DFT results

Q: What does PBEsol give for Si2N2O (Cmc21)?
A: The lattice parameter along the a axis is 8.921 Å, the lattice parameter b is 5.518 Å, the lattice constant c is 4.865 Å, the mass per unit volume is 2.779 g/cc, the average nearest-neighbor distance is 1.669 Å and the mean Si–neighbor distance (4 nearest neighbors) is 1.705 Å.
In experiments on Si2N2O (Cmc21), a = 8.843, b = 5.473, c = 4.835 Å (on the paper's own axes) and the density is 2.84 g/cm³ (sinoite, calculated from X-ray cell).

Q: What does SevenNet-0 (machine-learned potential) give for HfSiGe (F222, No. 22)?
A: The mean atomic volume is 16.9 A^3/atom.

Task: estimate the r²SCAN+rVV10 result for In<sub>Zr</sub> in ordered Hf<sub>0.75</sub>Zr<sub>0.25</sub>O<sub>2</sub> (P-42m, No. 111) (1 out of 4).
Answer: M<sub>tot</sub> per cell 0.999 μ_B and largest local magnetic moment (spin contribution) 0.038 μ_B

Q: What does LDA give for a (10-10)-oriented wurtzite gallium nitride surface (P6<sub>3</sub>mc, No. 186) (5.5 Å thick film) (remark: doubtful: it includes the strain energy of another functional's geometry)?
A: The surface energy σ is 1.96 J/m².

Task: estimate the PBE result for a (100)-oriented alpha-cristobalite silica surface (5.0 Å thick film).
Answer: calculated minimum direct band gap 5.808 eV
Experiment gives bulk SiO2 (P42/mnm) an optical gap of 8.75 eV (single crystal, 290 K, optical absorption threshold).

Task: estimate the r2SCAN result for rhombohedral In3GaAlSb5 (R3m, rhombohedral).
Answer: lattice parameter along the a axis 4.526 Å and lattice constant c 55.43 Å

Q: What does PBEsol give for a (001)-oriented Co<sub>2</sub>Fe surface (I4/mmm, No. 139) (21.3 Å thick film)?
A: The surface energy σ is 3.11 J/m².

Task: estimate the LDA result for neutral V<sub>N</sub> (site 4 of 8) in ordered Ge<sub>1.5</sub>Si<sub>1.5</sub>N<sub>4</sub> (Cc, No. 9) (28-atom simulation cell, with respect to the elemental phases) (remark: doubtful: it includes the strain energy of another functional's geometry).
Answer: defect formation energy 5.10 eV

Task: estimate the PBE+rVV10L result for the (110) surface of NaLaO2 (I41/amd) (5.1 Å film).
Answer: E<sub>vac</sub> − E<sub>CBM</sub> 2.03 eV

Q: What does r2SCAN give for Be<sub>5</sub>Zr (R32, No. 155)?
A: The enthalpy of formation is 0.36 eV atom⁻¹.

Q: What does PET-MAD-S 1.6 (machine-learned potential) give for Au4Pb2AsP2Sb (Cm)?
A: The B<sub>0</sub> is 61 GPa.

Task: estimate the PBEsol result for neutral V<sub>Ta</sub> in half-Heusler CoTaSb (24-atom simulation cell, with respect to the elemental phases) (remark: doubtful: it includes the strain energy of another functional's geometry).
Answer: defect formation energy -2.45 eV

Q: What does r²SCAN+D3(BJ) give for a two-dimensional crystal of BiSbS<sub>2</sub>I<sub>2</sub> (Pmn2<sub>1</sub>, No. 31) (2 layers thick) (remark: doubtful)?
A: The m<sub>h</sub>* (harmonic average over directions) is 0.782 m0.

Task: estimate the r²SCAN+rVV10 result for a (110)-oriented Mn<sub>2</sub>CoFe surface (F-43m, No. 216) (4.0 Å thick film).
Answer: surface energy σ 1.98 J/m²

Task: estimate the PBE result for a (100)-oriented orthorhombic palladium diselenide surface (15.8 Å thick film).
Answer: surface energy σ 0.24 J/m²

Q: What does MACE-MPA-0 (machine-learned potential) give for NiCo<sub>3</sub>Ge<sub>2</sub> (Pm, No. 6)?
A: The enthalpy of formation is -0.19 eV atom⁻¹.

Task: estimate the PBE+D4 result for neutral V<sub>Se</sub> (next to 3 Cd and 1 Hg) in ordered Cd<sub>0.5</sub>Hg<sub>0.5</sub>Se (P3m1, No. 156) (36-atom simulation cell, with respect to the elemental phases) (remark: doubtful: it includes the strain energy of another functional's geometry).
Answer: defect formation energy 1.93 eV

Q: What does SevenNet-0 (machine-learned potential) give for neutral V<sub>Zn</sub> in hexagonal close-packed zinc (36-atom simulation cell, with respect to the elemental phases)?
A: The defect formation energy is 0.34 eV.
In experiments on Zn (P63/mmc), the vacancy formation energy is 0.54 eV (monovacancy, trapping model analysis, positron annihilation).

Task: estimate the SevenNet-0 (machine-learned potential) result for In substituting for Ge (site 3 of 4) in Ge2SiN4 (Pm) (1 in 12).
Answer: substitution energy 2.27 eV

Q: What does LAK give for ordered Ga<sub>0.125</sub>Al<sub>0.875</sub>N (Pmm2, No. 25)?
A: The calculated widest gap in the density of states around E<sub>F</sub> is 4.222 eV and the calculated E<sub>LUMO</sub> − E<sub>HOMO</sub> is 4.222 eV.

Q: What does r²SCAN+D3(BJ) give for a sheet of ZrSeS2 (Pm) (1 layer)?
A: The average nearest-neighbor distance is 2.390 Å, the thickness d from the bottommost to the topmost atom is 6.191 Å, the lattice parameter along the a axis is 3.679 Å and the lattice parameter b is 5.249 Å.

Task: estimate the PBEsol result for Sb<sub>Zn</sub> in ZnCuSTe (R3m, No. 160) (x_Sb = 14.3%).
Answer: near-Fermi-level density of states (DOS, window half-width ≈ 0.4 eV) 0.385 states/eV per atom

Task: estimate the PBE result for the (100) surface of MgSiO3 (C2/m) (6.3 Å film).
Answer: average nearest-neighbor distance 1.725 Å, geometric slab thickness excluding atomic radii 5.852 Å and shortest interatomic distance 1.634 Å

Task: estimate the r²SCAN+rVV10 result for a neutral Se-on-Te antisite (site 3 of 7) in W4SeTe7 (Cm) (24-atom cell).
Answer: mean outward NN displacement Δr around the defect -0.055 Å and maximum host-atom displacement 0.057 Å

Q: What does PW91 give for WC-type vanadium nitride?
A: The near-Fermi-level density of states (DOS, window half-width ≈ 0.4 eV) is 0.212 states/eV per atom.

Q: What does PBE give for a (10-10)-oriented ordered Mg<sub>0.5</sub>Zn<sub>0.5</sub>Se surface (P6<sub>3</sub>mc, No. 186) (3.6 Å thick film)?
A: The E<sub>vac</sub> − E<sub>CBM</sub> is 3.53 eV.

Task: estimate the PBE result for a two-dimensional crystal of ReNa<sub>2</sub>I<sub>4</sub>Br<sub>2</sub>.
Answer: E<sub>vac</sub> − E<sub>CBM</sub> 5.08 eV

Q: What does PBEsol give for a (100)-oriented BeLiAs surface (P4/nmm, No. 129) (9.4 Å thick film) (remark: doubtful: it includes the strain energy of another functional's geometry)?
A: The surface energy σ is 0.71 J/m².

Q: What does EAM (force field) give for Fe2CoCu (Pmmm)?
A: The Voigt–Reuss–Hill shear modulus is 40.47 GPa and the Young's modulus (Voigt–Reuss–Hill average) is 110.2 GPa.

Q: What does PBEsol give for neutral Ga<sub>P</sub> in Ga<sub>3</sub>AlAsP<sub>3</sub> (R3m, No. 160) (32-atom simulation cell, with respect to the elemental phases)?
A: The defect formation energy is 2.69 eV.

Q: What does PBE give for AlB2-type tantalum diboride (P6/mmm, No. 191)?
A: The near-Fermi-level density of states (DOS, window half-width ≈ 0.4 eV) is 0.333 states/eV per atom.

Task: estimate the PBEsol result for a (100)-oriented ordered PtGe<sub>0.5</sub>Si<sub>0.5</sub> surface (Pmn2<sub>1</sub>, No. 31) (7.3 Å thick film).
Answer: average nearest-neighbor distance 2.408 Å, geometric slab thickness excluding atomic radii 5.796 Å and shortest interatomic distance 2.345 Å